DFT results

zinc-blende GaN(110) surface, 9.7 Å film by PBE+D3(BJ) => theoretical direct band gap 1.511 eV [experiment: bulk GaN (zincblende, F-43m): band gap 3.3 eV (0 K, direct)]
WO2 [P63/mmc] by PBE0@PBE => theoretical direct band gap 2.923 eV
SnZnSe2 [R3m] by PBE+D3(BJ) => theoretical direct band gap 0.544 eV
chalcopyrite CuInSe2(110) surface, 4.1 Å film by DFT-HSE06 => theoretical direct band gap 2.152 eV [experiment: bulk CuInSe2 (chalcopyrite, I-42d): band gap 1.02 eV (approximate)]
Al4GeO8(001) surface [C2/m], 7.6 Å film by AM05 => theoretical direct band gap 1.537 eV
3R-MoS2 [R3m], sheet, 2 layers by DFT (LDA) => theoretical direct band gap 1.736 eV
ordered InSe0.5S0.5 [P21/m], sheet, 1 layer by DFT (LDA) => theoretical direct band gap 1.757 eV
SnGe2Te3(010) surface [Cm], 6.4 Å film by DFT-PBE => theoretical direct band gap 0.530 eV
h-MgO [P63/mmc], (11-20) surface, 8.8 Å film by HSE06@PBE => theoretical direct band gap 4.551 eV [experiment: bulk MgO (Fm-3m): band gap 7.7 eV (direct, optical)]
monoclinic NaOH(010) surface [P21/m], 15.2 Å film by DFT-PBEsol => theoretical direct band gap 2.458 eV
skippenite (Bi2Se2Te) [R-3m] by r2SCAN+D4 => theoretical direct band gap 0.804 eV [experiment: Bi2Se2Te (alloy, R-3m): band gap 0.25 eV (ARPES at 10-80 K)]
Al4P2AsSb(11-20) surface [R3m], 6.0 Å film by HSEsol (remark: doubtful: the step to a band edge, which was taken from another method's bands, may not hold here) => theoretical direct band gap 0.557 eV